Computed values

Formula; Symmetry; System; observed; Functional; Result
NbFeSb half-Heusler; -; -; a = 5.95 Å (half-Heusler); DFT-r2SCAN; "lattice constant a 5.924 Å; density 8.643 g/cm³; mean distance to the nearest neighbour 2.565 Å"
Mg3CdHgSSe4; Pm; -1.2% biaxial strain in the (001) plane; -; DFT-PBEsol; "lattice constant a 7.203 Å; lattice constant b 4.176 Å; lattice constant c 17.45 Å; density 4.685 g/cm³; mean distance to the nearest neighbour 2.539 Å; shortest distance from Cd to its first shell of neighbours 2.558 Å"
InGa7PAs7; Cm; +2% biaxial strain in the (001) plane; -; DFT-PBE; "lattice constant a 28.29 Å; lattice constant b 4.152 Å; lattice constant c 6.993 Å; density 4.859 g/cm³; mean distance to the nearest neighbour 2.487 Å; shortest distance from P to its first shell of neighbours 2.417 Å"
CoAg; P-6m2; -3.6% uniaxial strain along [11-20]; -; DFT (LDA); "lattice constant a 2.655 Å; lattice constant c 4.420 Å; density 10.56 g/cm³; mean distance to the nearest neighbour 2.546 Å; shortest distance from Co to its first shell of neighbours 2.546 Å; longest distance from Co to its first shell of neighbours 2.686 Å"
CuSnF6; R-3; -; a = 5.13, c = 13.82 Å (diffraction); DFT-PBE; "lattice constant a 5.357 Å; lattice constant c 13.99 Å; density 4.244 g/cm³; mean distance to the nearest neighbour 2.012 Å"
GeSiCSn; P3m1; -; -; rev-vdW-DF2; "lattice constant a 3.293 Å; lattice constant c 23.14 Å; density 5.306 g/cm³; mean distance to the nearest neighbour 2.216 Å"
LaAlSi; I41md; -1.2% biaxial strain in the (001) plane; unstrained LaAlSi (I41md): a = 4.306, c = 14.664 Å (single crystal, 150 K, single-crystal X-ray diffraction); DFT (LDA); "lattice constant a 4.193 Å; lattice constant c 14.65 Å; density 5.003 g/cm³; mean distance to the nearest neighbour 2.682 Å; shortest distance from La to its first shell of neighbours 3.198 Å; longest distance from La to its first shell of neighbours 3.235 Å"
TiMoN2; P-6; +2% uniaxial strain along [11-20]; -; DFT-r2SCAN; "lattice constant a 5.072 Å; lattice constant c 5.647 Å; density 6.709 g/cm³; mean distance to the nearest neighbour 2.011 Å; shortest distance from Ti to its first shell of neighbours 1.953 Å; longest distance from Ti to its first shell of neighbours 2.143 Å"